Calculated properties

[r2SCAN meta-GGA] SrTiO3 in Imma: electron effective mass = 0.62 m_0 [experiment: SrTiO3 (Pm-3m): electron mass = 1.8 mₑ (roughly, a density-of-states mass, at light doping, below 9 K, from the electronic specific heat, on Nb-doped single crystals)]